DFT results

compound  space group  functional  remark  total magnetic moment per atom [μB per atom]  lab value
GeSi4As4  Pa-3  r2SCANh  -  0.00  -
V4O9  C2/c  r2SCAN+U  the magnetic order is undecided  0.15  -
CuLiSi  Pnma  r2SCAN  -  0.00  -
Cd3Sb2O8  C2/c  r2SCAN  -  0.00  -
Co3Mn  R-3m  r2SCAN  -  2.27  Co0.75Mn0.25 (alloy, Fm-3m): saturation moment per atom 0.5 μB (magnetisation)
Mg2LiSbP  Cm  rev-vdW-DF2  -  0.00  -
Mn2YH  C2/m  r2SCAN  -  0.00  -
cinnabar-type HgSe  P3221  r2SCAN+rVV10  -  0.00  -
PbMgTe2O6  P2_12_12_1  r2SCAN  -  0.00  -
RuLa2N3  C2/c  r2SCAN+rVV10  -  0.00  -
Ba2PN3  Cmce  r2SCAN+rVV10  -  0.00  -
SnBeP2  I-42d  r2SCAN  -  0.00  -
ReTi2C3  P6_3/mmc  r2SCAN  -  0.00  -
MnNiAg2O4  P2/m  r2SCAN+U  -  0.00  -
alpha-Ti4Bi2O11  -  r2SCAN  -  0.00  -
Hf6Te3S  P4mm  PBEsol  -  0.00  -
Bi4O4I3Cl  Amm2  r2SCAN+rVV10  -  0.00  -
K2ZnGeS4  I-42m  HSE06  -  0.00  -
ZrPtSn  F-43m  r2SCAN  -  0.00  -
Cu3Au-type Ni3Mn  -  r2SCAN  -  1.39  saturation moment per atom 1.02 μB (atomically ordered)
Ni2LaB2C  I4/mmm  r2SCAN  -  0.00  -
V2O4F  Cm  r2SCAN+U+rVV10  -  0.00  -
Li5BaYHgSb4  P3m1  r2SCANh  -  0.00  -
Ga3Ni8Ti  P2/m  r2SCAN  -  0.00  -